## In4GaAlAs6 (No. 6), neutral interstitial Al, vs. pure elements, 24 atoms/cell
r2SCAN+D4 results
remark: doubtful: it includes the strain energy of another functional's geometry
formation energy E_f: 2.22 eV

## HfMoGe(100) surface (No. 62), 10.4 Å thick film
HSE06 results
theoretical VBM–CBM gap: 0.00 eV

## YNb2Pd9 (No. 139), neutral missing Pd atom (site 3 of 4), periodic cell with 24 atoms
PBEsol results
density of states within about 0.4 eV of the Fermi energy: 0.466 states/eV per atom

## Hf2TiSiC4(11-20) surface (No. 156), 5.1 Å thick film
HISS results
theoretical direct gap E_g,dir: 1.058 eV

## La2CoSi (R3m), (11-20) surface, 10.1 Å film
PBEsol results
density of states within about 0.2 eV of the Fermi energy: 0.976 states/eV per atom

## MnNi6Zn (No. 123), neutral missing Ni atom (site 2 of 2), periodic cell with 32 atoms
r²SCAN results
density of states within about 0.4 eV of the Fermi energy: 0.749 states/eV per atom
spin polarization near the Fermi level: -46.52 %
total magnetic moment per cell: 26.7 μB
largest atomic spin magnetic moment: 3.674 μB

## RhAsP(110) surface (No. 14), 8.0 Å thick film
HSE06 results
WF: 4.71 eV

## Zr6NO (No. 155), C replacing O, site fraction 1/4
r2SCAN+D3(BJ)-ATM results
density of states within about 0.4 eV of the Fermi energy: 0.681 states/eV per atom

## RuBiO4(001) surface (No. 14), 3.7 Å thick film
r²SCAN results
γ_surf: 0.57 J m⁻²

## In2GaPSb2(100) surface (No. 119), 4.4 Å thick film
HISS results
theoretical VBM–CBM gap: 1.54 eV

## CsLi3Ta4S12 (No. 204)
HSE06 results
formation energy: -1.02 eV/atom

## CaY2Te3 (Immm), (010) surface, 6.1 Å film
mBEEF results
WF: 3.14 eV

## RuAsSe(001) surface (No. 14), 5.7 Å thick film
r²SCAN results
mean nearest-neighbor separation: 2.371 Å
z_max − z_min of the slab's atomic positions: 3.824 Å
smallest interatomic separation: 2.354 Å

## Mo7Cr (No. 166), neutral missing Mo atom (site 1 of 3), chromium-rich, 32 atoms/cell
r²SCAN results
remark: doubtful
formation energy E_f: 3.07 eV

## beta-BaV2P4O14, Cd replacing vanadium, site fraction 1/4
HSE06 results
theoretical energy of the lowest unoccupied state relative to the highest occupied state: 2.141 eV
total magnetic moment per cell: 5 μB
largest atomic spin magnetic moment: 1.665 μB

## Mg3Y3Ir2Au (P-62m), (10-10) surface, 19.1 Å film
PBEsol results
WF: 3.07 eV

## Ti3FeRh2(110) surface (No. 123), 8.2 Å thick film
MACE-MPA-0 (machine-learned potential) results
γ_surf: 1.94 J m⁻²

## Zr4I4BrCl3 (No. 1)
LDA results
remark: doubtful: it includes the strain energy of another functional's geometry
formation energy: -1.57 eV/atom

## Zr2TiPdTe8, sheet
r2SCAN+D3(BJ) results
WF: 4.77 eV

## Ag2PdF4 (P21/c), (010) surface, 4.4 Å film
r²SCAN results
ionisation energy: 6.87 eV

## Au3In5Sn, (010) film, about 14 Å thick ({110} on the underlying cubic axes), with Sb for the outermost In
PBEsol results
WF: 4.34 eV

## Mg2Ga(0001) surface (No. 194), 14.4 Å thick film
optB86b-vdW results
density of states within about 0.2 eV of the Fermi energy: 0.395 states/eV per atom

## Mo3Co (Pm-3n)
PBEsol results
density of states within about 0.4 eV of the Fermi energy: 1.133 states/eV per atom
spin polarization near the Fermi level: -15.08 %
largest atomic spin magnetic moment: 0.923 μB

## monoclinic WP2, neutral interstitial W, phosphorus-rich, 36 atoms/cell
HSE06 results
remark: doubtful: it includes the strain energy of another functional's geometry
formation energy E_f: 5.38 eV

## CoPt2 (I4/mmm), (110) surface, 7.6 Å film
GAM results
magnetic moment per atom: 0.99 μB per atom

## La3Ni2N3Sb2 (No. 139)
HSE03 results
theoretical VBM–CBM gap: 0.00 eV

## MnHfF6 (No. 225), Ta replacing Hf, site fraction 1/4
r2SCAN+rVV10 results
remark: doubtful: the run may have ended in a false, metastable or unconverged electronic or spin state
theoretical widest gap in the density of states around E_F: 2.946 eV
theoretical energy of the lowest unoccupied state relative to the highest occupied state: 0.000 eV

## LaYGa2Al2 (P-3m1)
r²SCAN results
lattice parameter along the a axis: 4.295 Å
cell parameter along the c axis: 8.660 Å
crystal density: 5.056 g/cc
mean nearest-neighbor separation: 2.747 Å
smallest interatomic separation: 2.480 Å

## Cs2NaVO4 (P21/m), (010) surface, 9.2 Å film
r2SCAN+D3(BJ) results
electron affinity: 1.35 eV

## MgTa2O6 (No. 136)
TASK results
theoretical widest gap in the density of states around E_F: 3.958 eV
theoretical energy of the lowest unoccupied state relative to the highest occupied state: 3.958 eV
experiment: optical gap 4.28 eV (at an unstated temperature, from the absorption edge in transmission, on a single crystal)

## TiCuAl (No. 38), Ag replacing Cu (site 2 of 3), site fraction 1/12
r²SCAN results
lattice parameter along the a axis: 8.097 Å
length of lattice vector b: 5.069 Å
cell parameter along the c axis: 8.591 Å
mean dopant-site bond length (CN = 6): 2.570 Å
change in cell volume per atom: 1.303 %

## Cd3HgZn2Te6 (No. 1), neutral missing Te atom (site 2 of 6), periodic cell with 36 atoms
DD-PBE0 results
theoretical widest gap in the density of states around E_F: 1.240 eV
theoretical energy of the lowest unoccupied state relative to the highest occupied state: 1.240 eV